Calculated properties

SevenNet-l3i5 (machine-learned potential) predicts that alpha-Co has a V/N of 10.8 A^3/atom. In experiments on Co (P63/mmc), the volume is 11.07 Å³/atom (diffraction).
MACE-MPA-0 (machine-learned potential) predicts that ordered Cd0.375Hg0.125Zn0.5Se (space group R3m, No. 160) has a V/N of 26.9 A^3/atom.